Simulation summary

Within r²SCAN, Pb3HgSTe3 [R3m] (remark: without LO-TO splitting) is found to have a highest zone-center phonon of 181 cm⁻¹.
Tl2H2I3Br [Fmm2] was studied in PET-MAD-S 1.6 (machine-learned potential) (remark: without LO-TO splitting), where its highest zone-center phonon equals 1296 cm⁻¹.
PbGaAlO4 [P4/nbm] was studied in PBEsol (remark: without LO-TO splitting), where its highest zone-center phonon equals 762 cm⁻¹.
Ti3SO5 [P31m] was studied in SevenNet-0+D3(BJ) (machine-learned potential) (remark: without LO-TO splitting), where its highest zone-center phonon equals 532 cm⁻¹.
Within PBEsol, AgCu [P63/mmc] (remark: without LO-TO splitting) is found to have a highest zone-center phonon of 282 cm⁻¹.
Within PBEsol, La2NiP2 [I4/mmm] (-1.5% biaxial strain in the (100) plane) (remark: without LO-TO splitting) is found to have a highest zone-center phonon of 443 cm⁻¹.
Within rev-vdW-DF2, HfSnSe2Te2 [P-3m1] (remark: without LO-TO splitting) is found to have a highest zone-center phonon of 232 cm⁻¹.
LiNbO3-type zinc metastannate [R3c] was studied in r²SCAN (remark: without LO-TO splitting), where its highest zone-center phonon equals 701 cm⁻¹.
Within PBEsol, AgCuZnSiSe4 [I-4] (+1% biaxial strain in the (100) plane, other dimensions held) (remark: without LO-TO splitting) is found to have a highest zone-center phonon of 384 cm⁻¹.
Within r²SCAN+D3(BJ)-ATM, FrGaO2 [I-42d] (biaxially strained by -3.6% in the (001) plane, cell otherwise fixed) (remark: without LO-TO splitting) is found to have a highest zone-center phonon of 883 cm⁻¹.
Within PET-OMat-S (machine-learned potential), Mg3Pt2Cu [Cmmm] (remark: without LO-TO splitting) is found to have a highest zone-center phonon of 312 cm⁻¹.
LaCuAuAg [R3m] was studied in PBEsol (remark: without LO-TO splitting), where its highest zone-center phonon equals 174 cm⁻¹.
SrLuAgSe3 [Cmcm] was studied in SevenNet-0 (machine-learned potential) (remark: without LO-TO splitting), where its highest zone-center phonon equals 170 cm⁻¹.
Within PBEsol, PdNiAuIn [Pmmm] (remark: without LO-TO splitting) is found to have a highest zone-center phonon of 205 cm⁻¹.
Within PBEsol, Cd2Zn2S3Te [P3m1] (remark: without LO-TO splitting) is found to have a highest zone-center phonon of 320 cm⁻¹.
Within HSEsol, NiAs-type titanium monosulfide (remark: without LO-TO splitting) is found to have a highest zone-center phonon of 369 cm⁻¹.
Within PBEsol, CoPt2Pd2 [I4mm] (remark: without LO-TO splitting) is found to have a highest zone-center phonon of 251 cm⁻¹.
Rb2ThAu2Te4 [C2/m] (keeping the K2ThAu2Te4 lattice) was studied in PBEsol (remark: without LO-TO splitting), where its highest zone-center phonon equals 156 cm⁻¹.
LaYInAl [F-43m] was studied in rev-vdW-DF2 (remark: without LO-TO splitting), where its highest zone-center phonon equals 202 cm⁻¹.
Within PET-OMat-S (machine-learned potential), Na2LiPSe4 [I-4] (remark: without LO-TO splitting) is found to have a highest zone-center phonon of 404 cm⁻¹.
Within r²SCAN, fluorite-type PtSn2 [Fm-3m] (+1% biaxial strain in the (111) plane) (remark: without LO-TO splitting) is found to have a highest zone-center phonon of 143 cm⁻¹.
LuIn2GaN4 [P3m1] was studied in PBEsol (remark: without LO-TO splitting), where its highest zone-center phonon equals 648 cm⁻¹.
Within Stillinger-Weber (force field), CdZn4Se4Te [Imm2] (at 0.5 gigapascals) (remark: without LO-TO splitting) is found to have a highest zone-center phonon of 331 cm⁻¹.
Within PET-MAD-S 1.6 (machine-learned potential), InGa2Al2N5 [Imm2] (remark: without LO-TO splitting) is found to have a highest zone-center phonon of 767 cm⁻¹.
Within PBEsol, CaScNi2Al4 [Amm2] (remark: without LO-TO splitting) is found to have a highest zone-center phonon of 362 cm⁻¹.
Ba3B2Ti3O12 [P-62m] (biaxial ε∥ = +1.6%, (0001) plane) was studied in r²SCAN (remark: without LO-TO splitting), where its highest zone-center phonon equals 1293 cm⁻¹.
Within r²SCAN, GdCuOSe [P4/nmm] (remark: without LO-TO splitting) is found to have a highest zone-center phonon of 503 cm⁻¹.
chromium dioxide [R3m] was studied in r²SCAN+D3(BJ) (remark: without LO-TO splitting), where its highest zone-center phonon equals 825 cm⁻¹. When CrO2 (P42/mnm) is measured, the highest zone-centre phonon is 682 cm⁻¹ (polarized Raman spectroscopy).
Be2SSe [I-42d] was studied in LDA (remark: without LO-TO splitting), where its highest zone-center phonon equals 648 cm⁻¹.
MgZr2Sn [I4/mmm] was studied in MACE-MPA-0 (machine-learned potential) (remark: without LO-TO splitting), where its highest zone-center phonon equals 263 cm⁻¹.
Within PET-OMat-S (machine-learned potential), HfRuNiSi2 [I-4m2] (remark: without LO-TO splitting) is found to have a highest zone-center phonon of 515 cm⁻¹.
Na2GeBr2Cl2 [Cmmm] (under uniaxial strain of +3% in the [010] direction) was studied in AM05 (remark: without LO-TO splitting), where its highest zone-center phonon equals 202 cm⁻¹.